Simulation summary

Task: estimate the DFT-PBE result for Li1 Na1 Nb1 O6 Ta1 (No. 146) (-0.5% strain applied along the [1-100] axis).
Answer: theoretical minimum direct band gap 3.239 eV

Q: What does DFT-PBEsol give for In1 Mn1 O3 (No. 194) ((0001) in-plane biaxial strain of -2.4%, no out-of-plane cell relaxation) (remark: not the ground state)?
A: The average distance from each atom to its closest neighbor is 1.954 angstrom, the minimum first-shell coordination distance d_min of O is 1.897 angstrom and the maximum distance from O to its first-shell neighbors is 1.908 angstrom.

Task: estimate the DFT-r2SCAN result for La1 O2 Te1 Ti1 (No. 123).
Answer: average volume per atom 18.7 Å³ per atom

Q: What does PW91 give for Al1 C1 Cr1 Si1 (No. 160) (at 6 gigapascals)?
A: The average DOS within approximately ±0.2 eV of the Fermi level is 0.598 states/eV per atom, the ⟨v_F⟩ is 2.627 10⁵ m/s, the spin polarization near E_F is 2.22 % and the largest local spin magnetic moment μ_spin is 0.501 μ_B.

Task: estimate the DFT-r2SCAN result for AgInTe2 (I-42d) (remark: doubtful: it includes the strain energy of another functional's geometry).
Answer: energy difference ΔE with respect to the R3m phase -63.82 meV per atom

Q: What does PET-OMat-S (machine-learned potential) give for In1 Rb2 Sc1 Se4 (No. 121)?
A: The lowest zone-center optical phonon frequency (negative if imaginary) is 46.62 cm^-1.

Q: What does DFT-PBEsol give for ScN (P63mc) (on the lattice of GaN)?
A: The static dielectric constant is 11.2.
Measurements on ScN (Fm-3m) find a static permittivity of 29.5 (film, spectroscopic ellipsometry).

Q: What does PET-OMat-S (machine-learned potential) give for In1 N2 Sc1 (No. 166)?
A: The elastic modulus C44 is 74.46 GPa.